Relaxed structures from a DFT study of Ce on Zr's site in Pb2ZrTiO6 (R3m)

They can include metastable forms and reference structures, such as a clean host or a free molecule. Learned potentials proposed many of the starting structures, and made any amorphous part.

A periodic cell (1 Ce, 36 O, 12 Pb, 6 Ti and 5 Zr atoms, charge +1, net moment 1 μB), relaxed in DD-RSH-CAM with forces of up to 0.15 eV/Å left:
60
Lattice="5.7339 -6.621 -4.7477 -2.867 8.2762 -4.7477 5.7339 6.621 4.7477" pbc="T T T"
O 4.076 2.371 -7.503
Ti 2.89 1.645 -6.211
O 5.69 -1.639 -5.354
O 1.466 5.808 -5.355
O 2.697 3.284 -5.279
O 4.322 5.81 -5.292
O 7.198 5.892 -5.314
O 4.149 0.794 -5.21
Pb 3.002 -1.545 -4.786
Pb 0.097 3.278 -4.82
Pb 5.787 3.283 -4.698
Pb 8.379 8.114 -4.746
Zr 5.789 -0.028 -3.88
Zr 8.629 4.91 -3.867
Zr 2.906 4.98 -3.894
O 4.289 -0.928 -2.897
O 7.285 -0.859 -2.852
O 5.71 1.743 -2.896
O 4.3 4.012 -2.875
O 7.003 4.137 -2.876
O 1.27 4.195 -2.916
O 2.722 6.721 -2.878
O 7.104 9.02 -2.892
O 1.753 9.174 -2.915
O 8.43 6.678 -2.845
O 4.255 9.058 -2.757
Pb 8.777 1.511 -2.51
Pb 3.094 1.765 -2.496
Pb 0.113 6.38 -2.482
Pb 5.515 -3.277 -2.426
Pb 5.906 6.576 -2.437
Ti 2.79 -1.681 -1.522
Ti 8.545 -1.651 -1.489
Ti 0.027 3.295 -1.539
Ti 5.8 3.312 -1.465
Ti 2.802 8.236 -1.453
O 1.434 2.553 -0.651
O 3.043 -0.075 -0.582
O 8.672 0.025 -0.598
O 4.341 2.49 -0.634
O 10.063 2.49 -0.575
O 7.079 7.437 -0.587
O 1.366 7.46 -0.584
O 4.203 7.46 -0.552
O 7.125 2.488 -0.519
O 5.677 4.962 -0.55
O 2.74 9.925 -0.527
O 4.335 12.423 -0.517
Pb 5.536 -0.112 -0.138
Pb 3.049 5.021 -0.03
Zr 8.646 1.747 0.752
Ce 2.77 1.629 0.897
Zr 5.823 6.633 0.888
O 5.683 8.417 1.842
O 8.723 3.4 1.89
O 3.056 3.51 1.924
O 7.296 5.739 1.902
O 4.225 5.873 1.858
O 4.351 10.736 1.916
Pb 5.557 3.284 2.338

A periodic cell (1 Ce, 36 O, 12 Pb, 6 Ti and 5 Zr atoms, charge +3, net moment 1 μB), relaxed in DD-RSH-CAM with forces of up to 0.12 eV/Å left:
60
Lattice="5.7339 -6.621 -4.7477 -2.867 8.2762 -4.7477 5.7339 6.621 4.7477" pbc="T T T"
O 4.115 2.366 -7.335
Pb 2.473 4.735 -7.199
Ti 2.878 1.573 -6.16
O 5.628 -1.61 -5.326
O 1.492 5.806 -5.332
O 7.223 5.93 -5.257
O 2.674 3.269 -5.172
O 4.326 5.868 -5.172
O 4.077 0.84 -5.033
Pb 5.958 3.12 -4.882
Pb 3.051 -1.762 -4.803
Pb 0.142 3.26 -4.767
Zr 5.847 -0.085 -3.901
Zr 8.68 4.992 -3.876
Zr 2.943 4.868 -3.803
O 5.677 1.733 -2.874
O 7.036 4.135 -2.947
O 1.234 4.253 -2.875
O 2.635 6.791 -2.868
O 7.118 9.098 -2.882
O 7.332 -0.868 -2.815
O 4.299 -0.831 -2.808
Pb 3.237 1.491 -2.79
O 8.408 6.676 -2.756
O 4.275 4.003 -2.661
O 4.114 9.019 -2.738
Pb 0.202 6.368 -2.519
Pb 8.707 1.608 -2.399
Pb 5.922 6.646 -2.43
Ti 5.945 3.455 -1.646
Ti 8.544 -1.771 -1.503
Ti 2.833 -1.638 -1.473
Ti -0.062 3.28 -1.522
Ti 3.012 8.185 -1.426
O 10.024 2.514 -0.55
O 7.226 2.556 -0.636
O 5.775 4.957 -0.564
O 1.314 7.552 -0.632
O 2.638 9.91 -0.628
O 3.038 -0.101 -0.474
O 8.694 0.022 -0.55
O 1.358 2.632 -0.549
O 7.024 7.513 -0.537
O 4.348 12.395 -0.511
Pb 5.701 -0.473 -0.351
O 4.419 2.517 -0.442
O 4.188 7.357 -0.428
Pb 11.032 -0.065 -0.061
Pb 3.076 5.037 0.026
O 4.863 1.828 0.559
Ce 2.491 1.615 0.816
Zr 8.365 1.613 0.894
Zr 5.851 6.624 0.95
O 8.701 3.383 1.889
O 4.315 5.709 1.896
O 5.701 8.397 1.91
O 4.302 10.697 1.937
O 2.989 3.385 2.03
O 7.324 5.747 1.97
Pb 5.704 3.511 2.412

A periodic cell (1 Ce, 36 O, 12 Pb, 6 Ti and 5 Zr atoms, charge -2), relaxed in DD-RSH-CAM with forces of up to 0.11 eV/Å left:
60
Lattice="5.7339 -6.621 -4.7477 -2.867 8.2762 -4.7477 5.7339 6.621 4.7477" pbc="T T T"
O 4.078 2.439 -7.564
Pb 2.898 4.973 -7.103
Ti 2.87 1.638 -6.268
O 5.663 -1.64 -5.332
O 4.262 0.804 -5.316
O 2.781 3.292 -5.313
O 1.424 5.763 -5.344
O 4.255 5.861 -5.306
O 7.168 5.862 -5.312
Pb 2.926 -1.614 -4.796
Pb 0.023 3.353 -4.759
Pb 3.013 8.185 -4.751
Pb 5.737 3.309 -4.713
Pb 8.57 8.249 -4.723
Zr 5.727 -0.007 -3.903
Zr 2.87 4.946 -3.901
Zr 8.606 4.964 -3.904
O 4.171 -0.844 -2.889
O 7.202 -0.838 -2.865
O 5.704 1.762 -2.933
O 4.358 4.064 -2.923
O 7.037 4.098 -2.926
O 1.282 4.155 -2.894
O 2.861 6.676 -2.887
O 8.529 6.699 -2.883
O 7.169 9.009 -2.855
O 4.201 9.056 -2.873
O 1.565 8.958 -2.798
Pb 8.675 1.632 -2.395
Pb 2.961 1.651 -2.403
Pb 0.094 6.539 -2.384
Pb 5.784 6.649 -2.381
Ti 2.884 -1.661 -1.565
Ti -0.014 3.302 -1.558
Ti 8.634 -1.649 -1.525
Ti 5.779 3.326 -1.529
Ti 2.885 8.294 -1.524
O 1.388 2.504 -0.652
O 4.333 2.505 -0.666
O 2.81 -0.016 -0.64
O 8.536 0.053 -0.558
O 7.152 2.51 -0.59
O 10.007 2.487 -0.553
O 5.7 4.955 -0.582
O 1.459 7.367 -0.572
O 4.287 7.395 -0.587
O 7.141 7.386 -0.56
O 4.284 12.38 -0.554
O 2.862 9.899 -0.55
Pb 2.893 5.115 -0.008
Zr 8.621 1.667 0.849
Ce 2.883 1.667 0.88
Zr 5.753 6.638 0.852
O 5.665 8.392 1.844
O 8.518 3.409 1.874
O 2.821 3.535 1.938
O 7.175 5.68 1.873
O 4.151 5.852 1.879
O 4.333 10.716 1.88
Pb 5.926 3.366 2.337

A periodic cell (1 Ce, 36 O, 12 Pb, 6 Ti and 5 Zr atoms, charge -2, net moment 2 μB), relaxed in DD-RSH-CAM with forces of up to 0.14 eV/Å left:
60
Lattice="5.7339 -6.621 -4.7477 -2.867 8.2762 -4.7477 5.7339 6.621 4.7477" pbc="T T T"
O 4.026 2.297 -7.578
Ti 2.882 1.652 -6.226
O 5.707 -1.637 -5.371
O 4.271 0.797 -5.326
O 2.866 3.273 -5.312
O 1.519 5.701 -5.32
O 4.29 5.839 -5.322
O 7.145 5.864 -5.294
Pb -0.002 3.434 -4.753
Pb 5.725 3.306 -4.696
Pb 2.945 8.183 -4.693
Pb 8.59 8.233 -4.682
Zr 5.718 0.005 -3.895
Zr 2.871 4.939 -3.869
Zr 8.588 4.959 -3.875
O 4.256 -0.962 -2.96
O 5.754 1.762 -2.959
O 7.22 -0.768 -2.861
O 4.416 4.052 -2.947
O 7.052 4.066 -2.918
O 1.297 4.159 -2.9
O 2.98 6.634 -2.875
O 8.508 6.66 -2.861
O 4.244 9.024 -2.868
O 7.164 9.008 -2.865
O 1.649 8.806 -2.809
Pb 8.56 1.597 -2.399
Pb 0.079 6.546 -2.39
Pb 5.741 6.67 -2.406
Pb 5.695 -3.201 -2.348
Pb 2.865 1.684 -2.342
Ti 2.868 -1.629 -1.577
Ti 8.621 -1.658 -1.486
Ti -0.046 3.307 -1.514
Ti 5.759 3.349 -1.514
Ti 2.869 8.311 -1.486
O 2.789 0.02 -0.712
O 1.367 2.542 -0.7
O 4.344 2.505 -0.735
O 8.537 0.062 -0.58
O 7.153 2.511 -0.592
O 10.016 2.497 -0.573
O 5.704 4.963 -0.602
O 1.481 7.336 -0.583
O 4.312 7.399 -0.589
O 7.147 7.407 -0.574
O 4.214 12.306 -0.556
O 2.842 9.863 -0.533
Pb 8.575 4.985 -0.019
Pb 2.87 5.125 0.026
Zr 5.719 6.704 0.848
Zr 8.604 1.641 0.862
Ce 2.898 1.691 0.965
O 7.122 5.633 1.797
O 5.712 8.427 1.835
O 8.513 3.377 1.852
O 2.84 3.681 1.932
O 4.183 5.892 1.882
O 4.366 10.73 1.857
Pb 5.921 3.5 2.323

A periodic cell (1 Ce, 36 O, 12 Pb, 6 Ti and 5 Zr atoms, charge +4), relaxed in DD-RSH-CAM with forces of up to 0.12 eV/Å left:
60
Lattice="5.7339 -6.621 -4.7477 -2.867 8.2762 -4.7477 5.7339 6.621 4.7477" pbc="T T T"
O 3.158 0.02 -7.523
O 3.95 2.561 -7.524
Ti 2.967 1.579 -6.201
O 4.401 5.588 -5.394
O 5.512 -1.689 -5.345
O 2.599 3.217 -5.276
O 1.499 5.886 -5.253
O 7.232 6.084 -5.348
O 4.343 1.023 -5.16
Pb 0.051 3.316 -4.855
Pb 5.743 3.269 -4.797
Zr 5.8 -0.059 -3.909
Zr 2.914 4.803 -3.885
Zr 8.51 5.044 -3.877
O 6.479 1.798 -2.97
O 6.779 8.441 -2.959
O 7.102 -1.134 -2.904
O 0.26 1.853 -2.904
O 4.313 3.657 -2.926
O 6.679 4.834 -2.885
O 3.648 6.514 -2.949
O 1.497 8.677 -2.854
O 4.022 9.282 -2.906
O 4.201 -0.728 -2.831
O 1.22 4.322 -2.845
Pb 5.659 -3.22 -2.456
Pb 2.888 1.473 -2.489
Pb 0.076 6.509 -2.492
Pb 5.704 6.671 -2.251
Pb 8.575 1.683 -2.249
Ti 8.52 -1.71 -1.533
Ti 0.053 3.237 -1.462
Ti 5.666 3.376 -1.468
Ti 2.845 8.396 -1.497
Ti 2.877 -1.694 -1.434
O 8.256 0.103 -0.711
O 7.318 2.733 -0.662
O 4.499 7.658 -0.706
O 2.743 -0.074 -0.555
O 10.1 2.222 -0.587
O 4.505 2.315 -0.608
O 1.612 7.222 -0.633
O 7.19 7.209 -0.622
O 2.612 9.924 -0.58
O 1.428 2.631 -0.527
O 5.452 4.98 -0.532
O 4.373 12.275 -0.483
Pb 5.775 -0.113 -0.094
Pb 2.865 5.112 -0.113
Pb 11.377 -0.047 -0.045
Pb 8.618 4.954 -0.043
Ce 2.877 1.643 0.949
Zr 8.489 1.63 0.891
Zr 5.745 6.732 0.915
O 3.886 6.501 1.8
O 8.727 3.358 1.922
O 3.201 3.598 1.87
O 7.1 5.656 1.939
O 3.764 10.166 1.909
Pb 5.842 3.409 2.315

A periodic cell (1 Ce, 36 O, 12 Pb, 6 Ti and 5 Zr atoms, charge +2), relaxed in DD-RSH-CAM:
60
Lattice="5.7339 -6.621 -4.7477 -2.867 8.2762 -4.7477 5.7339 6.621 4.7477" pbc="T T T"
O 3.112 0.118 -7.618
O 3.847 2.61 -7.589
Ti 2.932 1.594 -6.221
O 4.37 5.639 -5.398
O 7.231 5.98 -5.36
O 5.624 -1.664 -5.29
O 4.323 0.962 -5.263
O 2.623 3.234 -5.296
O 1.486 5.919 -5.262
Pb 2.881 -1.666 -4.755
Pb 0.013 3.335 -4.769
Pb 5.755 3.386 -4.754
Pb 2.967 8.166 -4.758
Pb 8.452 8.216 -4.781
Zr 5.743 0.026 -3.874
Zr 2.92 4.858 -3.929
Zr 8.632 5.041 -3.864
O 7.164 -0.955 -2.883
O 4.193 -0.801 -2.858
O 6.031 1.847 -2.922
O 4.266 3.781 -2.93
O 1.312 4.305 -2.863
O 6.77 4.731 -2.933
O 3.648 6.591 -2.948
O 6.75 8.424 -2.942
O 4.041 9.299 -2.855
O 1.529 8.686 -2.818
Pb 5.738 -3.201 -2.476
Pb 8.556 1.547 -2.438
Pb 2.787 1.67 -2.441
Pb 0.026 6.39 -2.431
Pb 5.719 6.614 -2.242
Ti 2.911 -1.667 -1.489
Ti 8.599 -1.684 -1.538
Ti -0.062 3.268 -1.455
Ti 5.667 3.272 -1.507
Ti 2.852 8.381 -1.44
O 5.487 5.02 -0.659
O 2.719 -0.063 -0.61
O 8.385 0.021 -0.649
O 4.409 2.371 -0.603
O 1.453 2.591 -0.628
O 7.201 2.658 -0.596
O 7.207 7.194 -0.644
O 1.605 7.272 -0.561
O 4.472 7.611 -0.637
O 4.34 12.309 -0.583
O 10.118 2.361 -0.489
O 2.688 9.893 -0.449
Pb 2.826 5.011 -0.073
Ce 2.845 1.578 0.947
Zr 8.478 1.644 0.862
Zr 5.721 6.648 0.906
O 7.161 5.59 1.844
O 4.134 5.895 1.846
O 8.732 3.347 1.905
O 2.968 3.467 1.88
O 5.861 8.411 1.861
O 4.302 10.681 1.927
Pb 5.838 3.469 2.302

A periodic cell (36 O, 12 Pb, 6 Ti and 6 Zr atoms), relaxed in HSE06 with forces of up to 0.10 eV/Å left:
60
Lattice="5.7339 -6.621 -4.7477 -2.867 8.2762 -4.7477 5.7339 6.621 4.7477" pbc="T T T"
O 4.168 2.511 -7.627
Ti 2.89 1.633 -6.226
O 5.718 -1.661 -5.322
O 4.303 0.862 -5.308
O 2.828 3.302 -5.325
O 1.405 5.822 -5.285
O 4.308 5.759 -5.322
O 7.159 5.825 -5.294
Pb 0.03 3.34 -4.736
Pb 5.79 3.288 -4.741
Pb -2.81 8.272 -4.741
Pb 2.916 8.265 -4.735
Zr 5.697 -0.02 -3.865
Zr 2.902 4.951 -3.864
Zr 8.619 4.957 -3.85
O 7.213 -0.891 -2.886
O 4.153 -0.846 -2.862
O 5.82 1.733 -2.881
O 4.366 4.015 -2.862
O 1.342 4.126 -2.885
O 7.076 4.111 -2.866
O 2.881 6.7 -2.88
O 8.644 6.72 -2.871
O 1.487 9 -2.854
O 7.189 8.977 -2.86
O 4.198 9.062 -2.875
Pb 5.891 -3.387 -2.434
Pb 8.471 1.629 -2.42
Pb 2.826 1.695 -2.405
Pb 0.112 6.567 -2.419
Pb 5.778 6.691 -2.407
Ti 2.914 -1.655 -1.47
Ti 8.636 -1.666 -1.469
Ti -0.031 3.284 -1.473
Ti 5.717 3.328 -1.475
Ti 2.872 8.294 -1.476
O 2.789 -0.01 -0.561
O 8.519 -0.011 -0.578
O 4.316 2.438 -0.565
O 1.435 2.513 -0.575
O 7.165 2.493 -0.572
O 5.72 4.94 -0.556
O 1.461 7.409 -0.564
O 7.194 7.402 -0.563
O 4.311 7.462 -0.575
O 2.83 9.91 -0.551
O 4.302 12.383 -0.569
O 10.06 2.457 -0.538
Pb 2.811 4.975 0.006
Pb 8.539 4.972 0.009
Zr 2.908 1.646 0.887
Zr 8.619 1.655 0.888
Zr 5.696 6.633 0.888
O 2.815 3.397 1.876
O 8.546 3.395 1.882
O 4.185 5.749 1.881
O 7.171 5.682 1.873
O 5.792 8.373 1.884
O 4.378 10.679 1.882
Pb 5.872 3.394 2.317

A periodic cell (36 O, 12 Pb, 6 Ti and 6 Zr atoms), relaxed in DD-RSH-CAM:
60
Lattice="5.7339 -6.621 -4.7477 -2.867 8.2762 -4.7477 5.7339 6.621 4.7477" pbc="T T T"
Pb 2.871 1.657 -9.469
O 4.189 2.471 -7.631
Pb 2.857 4.936 -7.141
Ti 2.899 1.645 -6.24
O 5.731 -1.657 -5.338
O 4.28 0.846 -5.318
O 2.841 3.307 -5.348
O 1.417 5.8 -5.337
O 4.313 5.788 -5.336
O 7.161 5.818 -5.332
Pb 5.763 3.287 -4.718
Pb 0.016 3.356 -4.726
Pb 2.86 8.282 -4.721
Zr 5.724 -0.015 -3.871
Zr 2.896 4.963 -3.869
Zr 8.604 4.964 -3.85
O 4.195 -0.873 -2.879
O 7.252 -0.863 -2.89
O 5.763 1.739 -2.895
O 4.365 4.042 -2.878
O 1.346 4.126 -2.894
O 7.072 4.099 -2.878
O 2.842 6.711 -2.898
O 8.607 6.727 -2.886
O 1.512 9.047 -2.875
O 4.218 9.031 -2.883
O 7.216 9.026 -2.895
Pb 8.544 1.584 -2.405
Pb 2.903 1.711 -2.374
Pb 0.087 6.543 -2.406
Pb 5.75 6.726 -2.398
Ti 8.601 -1.677 -1.495
Ti 2.884 -1.635 -1.488
Ti -0.016 3.284 -1.487
Ti 5.743 3.339 -1.482
Ti 2.86 8.309 -1.487
O 2.858 -0.006 -0.577
O 8.578 -0.003 -0.602
O 1.431 2.499 -0.588
O 4.306 2.473 -0.586
O 7.153 2.492 -0.58
O 10.058 2.482 -0.567
O 5.723 4.947 -0.569
O 1.449 7.443 -0.581
O 7.177 7.437 -0.589
O 4.296 7.457 -0.59
O 2.851 9.915 -0.566
O 4.31 12.411 -0.584
Pb 2.876 4.985 0.012
Pb 8.585 4.974 0.019
Zr 2.875 1.663 0.9
Zr 8.591 1.661 0.874
Zr 5.735 6.652 0.879
O 2.863 3.423 1.863
O 8.594 3.403 1.86
O 7.214 5.707 1.866
O 4.217 5.758 1.856
O 5.742 8.394 1.87
O 4.39 10.731 1.87
Pb 5.785 3.423 2.351

A periodic cell (1 Ce, 36 O, 12 Pb, 6 Ti and 5 Zr atoms, charge -1, net moment 1 μB), relaxed in HSE06:
60
Lattice="5.7339 -6.621 -4.7477 -2.867 8.2762 -4.7477 5.7339 6.621 4.7477" pbc="T T T"
O 3.972 2.416 -7.554
Ti 2.895 1.642 -6.225
O 5.692 -1.636 -5.34
O 4.271 0.844 -5.278
O 2.759 3.307 -5.312
O 1.435 5.8 -5.346
O 4.28 5.814 -5.316
O 7.195 5.888 -5.302
Pb 0.01 3.353 -4.783
Pb 5.76 3.274 -4.713
Pb 2.932 8.212 -4.717
Pb 8.494 8.244 -4.707
Zr 5.714 -0.021 -3.881
Zr 2.89 4.946 -3.882
Zr 8.596 4.966 -3.867
O 4.194 -0.926 -2.913
O 5.786 1.753 -2.944
O 4.371 4.018 -2.929
O 7.053 4.101 -2.916
O 1.291 4.203 -2.911
O 2.943 6.65 -2.868
O 4.239 9.024 -2.854
O 7.125 8.97 -2.871
O 7.222 -0.803 -2.842
O 8.565 6.683 -2.848
O 1.642 8.864 -2.791
Pb 5.659 -3.313 -2.395
Pb 8.561 1.553 -2.442
Pb 2.91 1.722 -2.423
Pb 0.098 6.481 -2.418
Pb 5.731 6.729 -2.423
Ti 2.877 -1.656 -1.534
Ti 8.591 -1.679 -1.493
Ti -0.048 3.292 -1.519
Ti 5.765 3.349 -1.501
Ti 2.851 8.315 -1.477
O 2.83 -0.057 -0.719
O 4.366 2.467 -0.722
O 1.4 2.554 -0.724
O 8.546 0.051 -0.583
O 7.169 2.524 -0.575
O 10.048 2.474 -0.557
O 5.701 4.949 -0.561
O 4.322 7.411 -0.578
O 7.15 7.401 -0.565
O 4.301 12.368 -0.592
O 1.486 7.352 -0.543
O 2.849 9.903 -0.525
Pb 8.572 4.97 -0.051
Pb 2.891 5.114 -0.008
Ce 2.868 1.663 0.923
Zr 8.57 1.653 0.853
Zr 5.741 6.675 0.854
O 7.175 5.623 1.839
O 5.729 8.431 1.825
O 8.601 3.388 1.856
O 2.898 3.639 1.935
O 4.198 5.887 1.892
O 4.376 10.753 1.867
Pb 5.823 3.485 2.325

A periodic cell (1 Ce, 36 O, 12 Pb, 6 Ti and 5 Zr atoms), relaxed in HSE06 with forces of up to 0.13 eV/Å left:
60
Lattice="5.7339 -6.621 -4.7477 -2.867 8.2762 -4.7477 5.7339 6.621 4.7477" pbc="T T T"
O 4.088 2.447 -7.574
Pb 2.841 4.883 -7.15
Ti 2.903 1.611 -6.216
O 5.741 -1.657 -5.321
O 4.295 0.832 -5.285
O 2.82 3.298 -5.317
O 1.436 5.785 -5.317
O 4.3 5.816 -5.303
O 7.188 5.835 -5.304
Pb 0.022 3.328 -4.758
Pb 5.795 3.277 -4.723
Pb 2.945 8.185 -4.732
Pb 8.509 8.267 -4.729
Zr 5.717 -0.03 -3.858
Zr 2.906 4.921 -3.865
Zr 8.625 4.978 -3.862
O 4.198 -0.888 -2.875
O 7.269 -0.832 -2.859
O 5.833 1.74 -2.919
O 4.423 4.041 -2.897
O 7.115 4.072 -2.894
O 1.335 4.15 -2.885
O 2.918 6.655 -2.874
O 8.592 6.706 -2.856
O 4.243 9.001 -2.854
O 7.185 9.011 -2.871
O 1.586 8.922 -2.807
Pb 2.827 1.633 -2.434
Pb 8.474 1.672 -2.439
Pb 0.153 6.518 -2.412
Pb 5.733 6.706 -2.424
Ti 2.905 -1.695 -1.505
Ti 8.589 -1.66 -1.476
Ti -0.045 3.288 -1.5
Ti 5.736 3.349 -1.498
Ti 2.884 8.311 -1.465
O 2.836 -0.049 -0.654
O 8.583 0.008 -0.564
O 1.419 2.505 -0.644
O 4.362 2.462 -0.647
O 7.193 2.498 -0.582
O 5.744 4.947 -0.576
O 1.486 7.363 -0.558
O 4.328 7.418 -0.568
O 7.185 7.412 -0.56
O 4.31 12.366 -0.591
O 10.064 2.472 -0.544
O 2.86 9.882 -0.521
Pb 8.574 4.97 -0.024
Pb 2.848 5.072 -0.001
Ce 2.89 1.642 0.901
Zr 8.576 1.657 0.876
Zr 5.725 6.648 0.871
O 7.204 5.661 1.849
O 8.621 3.398 1.873
O 2.832 3.498 1.93
O 4.256 5.727 1.887
O 5.801 8.388 1.857
O 4.39 10.697 1.875
Pb 5.772 3.52 2.324

A periodic cell (1 Ce, 36 O, 12 Pb, 6 Ti and 5 Zr atoms, charge -1, net moment 1 μB), relaxed in DD-RSH-CAM with forces of up to 0.17 eV/Å left:
60
Lattice="5.7339 -6.621 -4.7477 -2.867 8.2762 -4.7477 5.7339 6.621 4.7477" pbc="T T T"
O 3.965 2.391 -7.547
Pb 2.772 4.943 -7.121
Ti 2.891 1.63 -6.22
O 5.7 -1.635 -5.356
O 1.43 5.783 -5.364
O 4.267 0.833 -5.284
O 2.769 3.306 -5.326
O 4.281 5.818 -5.325
O 7.196 5.886 -5.315
Pb 0.009 3.366 -4.765
Pb 5.761 3.259 -4.69
Pb 2.916 8.207 -4.678
Pb 8.483 8.242 -4.674
Zr 5.714 -0.024 -3.88
Zr 2.895 4.942 -3.881
Zr 8.594 4.962 -3.86
O 5.783 1.745 -2.95
O 4.202 -0.94 -2.923
O 7.237 -0.788 -2.853
O 4.379 4.024 -2.938
O 7.056 4.092 -2.922
O 1.294 4.195 -2.928
O 2.927 6.645 -2.877
O 8.546 6.679 -2.852
O 4.252 9.005 -2.859
O 7.127 8.981 -2.888
O 1.667 8.883 -2.791
Pb 8.556 1.541 -2.429
Pb 2.91 1.729 -2.386
Pb 0.108 6.472 -2.396
Pb 5.726 6.74 -2.403
Ti 2.875 -1.66 -1.543
Ti 8.577 -1.668 -1.491
Ti -0.054 3.29 -1.526
Ti 5.768 3.355 -1.508
Ti 2.862 8.314 -1.475
O 2.862 -0.065 -0.728
O 1.389 2.549 -0.734
O 4.365 2.49 -0.727
O 8.561 0.053 -0.595
O 7.165 2.517 -0.588
O 10.04 2.484 -0.573
O 5.714 4.952 -0.578
O 1.481 7.365 -0.557
O 4.318 7.406 -0.582
O 7.14 7.411 -0.574
O 4.298 12.378 -0.605
O 2.855 9.907 -0.534
Pb 8.579 4.965 -0.027
Pb 2.897 5.121 0.023
Ce 2.858 1.664 0.941
Zr 8.56 1.657 0.855
Zr 5.748 6.684 0.857
O 8.603 3.389 1.847
O 7.184 5.63 1.832
O 5.715 8.435 1.821
O 2.906 3.654 1.939
O 4.211 5.883 1.878
O 4.386 10.763 1.857
Pb 5.789 3.499 2.357

A periodic cell (1 Ce, 36 O, 12 Pb, 6 Ti and 5 Zr atoms), relaxed in DD-RSH-CAM with forces of up to 0.10 eV/Å left:
60
Lattice="5.7339 -6.621 -4.7477 -2.867 8.2762 -4.7477 5.7339 6.621 4.7477" pbc="T T T"
O 4.1 2.408 -7.576
Pb 2.811 4.883 -7.136
Ti 2.911 1.607 -6.221
O 5.756 -1.658 -5.331
O 4.279 0.816 -5.286
O 2.834 3.295 -5.332
O 1.426 5.769 -5.336
O 4.291 5.832 -5.31
O 7.182 5.833 -5.315
Pb 0.029 3.335 -4.732
Pb 5.804 3.265 -4.702
Pb 2.949 8.173 -4.715
Pb 8.493 8.265 -4.711
Zr 5.716 -0.031 -3.863
Zr 2.918 4.914 -3.865
Zr 8.629 4.965 -3.856
O 4.212 -0.914 -2.886
O 7.277 -0.813 -2.865
O 5.814 1.738 -2.921
O 4.428 4.04 -2.9
O 1.349 4.131 -2.894
O 7.113 4.065 -2.902
O 2.868 6.654 -2.89
O 8.559 6.702 -2.862
O 4.245 8.984 -2.859
O 7.198 9.039 -2.886
O 1.595 8.949 -2.809
Pb 2.823 1.645 -2.407
Pb 8.475 1.64 -2.406
Pb 0.172 6.501 -2.39
Pb 5.755 6.69 -2.396
Ti 2.9 -1.685 -1.512
Ti 8.586 -1.67 -1.479
Ti -0.044 3.289 -1.498
Ti 5.736 3.34 -1.497
Ti 2.884 8.319 -1.471
O 2.859 -0.052 -0.655
O 1.405 2.489 -0.651
O 8.588 0.011 -0.578
O 4.35 2.482 -0.649
O 7.181 2.489 -0.588
O 10.056 2.491 -0.559
O 5.762 4.944 -0.583
O 1.481 7.375 -0.569
O 4.308 7.402 -0.573
O 7.168 7.427 -0.577
O 4.304 12.392 -0.596
O 2.874 9.884 -0.53
Pb 8.568 4.964 -0.008
Pb 2.857 5.089 0.015
Ce 2.884 1.652 0.911
Zr 8.57 1.651 0.873
Zr 5.729 6.655 0.871
O 7.217 5.679 1.843
O 8.601 3.396 1.864
O 2.841 3.508 1.935
O 4.259 5.732 1.879
O 5.776 8.392 1.861
O 4.403 10.721 1.876
Pb 5.775 3.524 2.35
